Calculated properties

In the lab, GaSe (P63/mmc) shows a smallest direct gap of 1.97 eV (powder, diffuse reflectance), a band gap of 2.01 eV (295 K, photoluminescence peak) and a density of 5.03 g/cm³ (hexagonal). HSE06+D3 predicts that beta-GaSe (P63/mmc) has a calculated lowest direct bandgap of 1.82 eV, a calculated E_gap with SO coupling of 1.73 eV, a D_calc of 5.21 g/cc and a ΔE vs. competing phases of -84 meV/atom.